Computed values

CaPtH4 [Immm], (100) surface, 3.9 Å film by TM → ionization energy 6.08 eV
hexagonal Hf3Zr3FeBi2 intermetallic [P-62m] by HSE03 → density of states within about 0.4 eV of the Fermi level 0.669 states/eV per atom, shear modulus (Hill average) 66.21 GPa, Young's modulus (Hill average) 167.3 GPa, elastic constant C11 194.6 GPa, elastic constant C12 88.40 GPa, elastic constant C13 77.82 GPa
Nb2WRuO8 [Cmmm] by DFT-HSE06 → calculated band gap 0.00 eV
orthorhombic strontium scandium sulfide (SrSc2S4) [Cmcm] by DFT-r2SCAN → volume 21.8 Å³ per atom; vs lab value: SrSc2S4 (Pnma): volume = 21.44 Å³/atom (diffraction)
monoclinic ZrPt2Se5Te [Cm], nanosheet, 2L by optB88-vdW (remark: doubtful) → electron affinity 4.52 eV
orthorhombic zirconium titanium germanide (ZrTiGe) [Ima2] by DFT-r2SCAN → formation energy -0.68 eV per atom
trigonal InGa4AlN3As3 [P3] by BLYP → calculated band gap 0.00 eV
hexagonal hafnium titanium cobalt antimonide (Hf3Ti3CoSb2) [P-62m] by PBEsol+DMFT → largest lasting moment of a d shell in the paramagnet 0.221 μB, largest instantaneous moment of a d shell 1.678 μB, mass enhancement of the quasiparticles 1.203
hexagonal elemental tantalum(0001) surface [P63/mmc], film thickness 5.0 Å by spline MEAM (force field) → surface energy 3.94 J/m²; vs lab value: Ta (Im-3m): mean surface energy = 2.5 J/m² (at the melting point)
monoclinic BiSO3F(010) surface [P21/m], film thickness 14.2 Å by HLE16 → calculated band gap 3.75 eV
orthorhombic La4Ce2CoSn2 intermetallic [Amm2] by AM05+SOC → density of states within about 0.4 eV of the Fermi level 2.633 states/eV per atom, largest spin moment on one atom 0.636 μB, largest orbital moment on one atom, in size 0.640 μB
hexagonal zirconium palladium antimonide (ZrPd2Sb) [P63/mmc] by DFT-r2SCAN → calculated band gap 0.00 eV